Simulation summary

[HSE06 hybrid DFT] SnSiC4N8 (P-43m): calculated lowest direct bandgap = 5.232 eV
[SevenNet-l3i5 (machine-learned potential)] Na2Ta2Se3S (P3m1), biaxial ε_∥ = +1%, (0001) plane: atomic volume = 21 Å³ per atom
[r2SCAN meta-GGA] HfZr2Rh3 (Immm), biaxial ε_∥ = -0.5%, (001) plane: atomic volume = 18 Å³ per atom
[DFT (PBEsol)] BaPbSn2O6 (P4/mmm): atomic volume = 14 Å³ per atom
[DFT (PBEsol)] OsRhPtNi (Pmmm): ΔH_f = 0.2 eV/atom
[M06-2X] Rb2K2ZnP2 (R-3m): calculated lowest direct bandgap = 3.113 eV
[vdW-DF] Hf2NbSe6 (C2/m): near-Fermi-level density of states (DOS, window half-width ≈ 0.2 eV) = 0.389 states/eV per atom
[TPSS] BN (P42/mnm): calculated bandgap energy = 4.9 eV; vs expt.: BN (hexagonal (α-BN), P63/mmc): band gap = 6.0 eV (approximate)
[DFT (PBEsol)] Au2Ge (Fm-3m), lattice fixed to that of Au2Si: calculated bandgap energy = 0.0 eV
[r2SCAN meta-GGA] Li3Y3Pd2PtSi3 (Imm2): atomic volume = 17 Å³ per atom
[r2SCAN+D3(BJ)] Bi2Sb2Se3Te3 (R3m), R3m-type order, 0% pairs of dissimilar atoms: atomic volume = 31 Å³ per atom
[DFT (PBEsol)] CsTlCd2Sb2 (P-3m1) (remark: without LO-TO splitting): highest Γ-point phonon frequency = 129 1/cm
[r2SCAN+rVV10] CrMoCN (P3m1), biaxial ε_∥ = -2%, (0001) plane: near-Fermi-level density of states (DOS, window half-width ≈ 0.2 eV) = 0.478 states/eV per atom, ⟨v_F⟩ = 4.311 10⁵ m/s, E(ε) − E(0) = 17.53 meV per atom, half-trace of the in-plane stress tensor (compression negative) = -15.51 GPa
[DFT (PBEsol)] InAsS2 (R-3m): lowest ω_opt(Γ) (< 0 if imaginary) = -122.6 1/cm
[PBEsol+SOC] L10 CoPt, all spins aligned parallel: near-Fermi-level density of states (DOS, window half-width ≈ 0.4 eV) = 1.218 states/eV per atom, largest atomic spin magnetic moment = 1.786 μB, largest magnitude of the atomic orbital moment μ_L = 0.080 μB; vs expt.: CoPt (P4/mmm): ordered moment = 1.7 μB (for Co, on a powder)
[TM] Mg2PbZnTe4 (Pm) (remark: doubtful: it includes the strain energy of another functional's geometry): ΔH_f = -0.5 eV/atom
[DFT-LDA] Ta2Ag9Ni (P4/mmm), on the lattice of Ta2Pt9Ni: near-Fermi-level density of states (DOS, window half-width ≈ 0.4 eV) = 1.109 states/eV per atom
[TASK] LuIn3 (Pm-3m): near-Fermi-level density of states (DOS, window half-width ≈ 0.4 eV) = 0.379 states/eV per atom
[optPBE-vdW] C10H10Cl4N2Pt (C2/m), 3 GPa: calculated lowest direct bandgap = 0.867 eV
[PET-OMat-S (machine-learned potential)] Co2Cu3 (R-3m): ΔH_f = 0.0 eV/atom
[optPBE-vdW] Ag2FeCuP2O8 (P-4), uniaxial [001] strain of +3%, laterally clamped: largest atomic spin magnetic moment = 3.700 μB
[HSE06+D3] CS2 (Pbcn): calculated lowest direct bandgap = 4.102 eV, hole conductivity effective mass (directional harmonic mean) = 1.365 mₑ
[r2SCAN meta-GGA] Pt5Se8Te2 (P3m1): near-Fermi-level density of states (DOS, window half-width ≈ 0.4 eV) = 0.280 states/eV per atom
[r2SCAN+rVV10] Li7Cu (Fmmm), lattice fixed to that of Au7Cu: near-Fermi-level density of states (DOS, window half-width ≈ 0.2 eV) = 0.402 states/eV per atom
[HSE06 hybrid DFT] Cr5B3 (I4/mcm), 12 GPa: atomic volume = 9 Å³ per atom; vs expt.: Cr5B3 (I4/mcm) at ambient pressure: volume = 9.91 Å³/atom (diffraction)
[r2SCAN meta-GGA] TiWIrCu (Pm), lattice fixed to that of TiWNiCu: near-Fermi-level density of states (DOS, window half-width ≈ 0.2 eV) = 0.596 states/eV per atom
[PET-OMat-S (machine-learned potential)] Cu2PbSnSeTe3 (Ama2) (remark: without LO-TO splitting): highest Γ-point phonon frequency = 193 1/cm
[r2SCAN meta-GGA] Al4Si3GeO14 (R-3m): hole conductivity effective mass (directional harmonic mean) = 1.205 mₑ, median ħω of optical transitions = 12.83 eV
[rVV10] C2H5N3O3 (Cc), 2 GPa: atomic volume = 8 Å³ per atom; vs expt.: C2H5N3O3 (Cc) at ambient pressure: volume = 8.42 Å³/atom (77 K, diffraction)
[optB88-vdW] Sn5STe4 (R-3m), at 6 GPa: calculated bandgap energy = 0.0 eV
[EAM (force field)] fcc Au: isotropic aggregate V_P = 3.253 km s⁻¹, polycrystalline transverse sound velocity = 1.196 km s⁻¹, Θ_D (elastic) = 157.2 K; vs expt.: longitudinal speed of sound = 3.24 km/s (polycrystal, 295 K), transverse speed of sound = 1200 m/s (293 K, hard-drawn), Debye temperature = 155 K (single crystal, from elastic constants, from literature single-crystal elastic constants)
[r2SCAN+D3(BJ)] CO2 (P42/mnm), 0.5 GPa (remark: doubtful): hole conductivity effective mass (directional harmonic mean) = 2.945 mₑ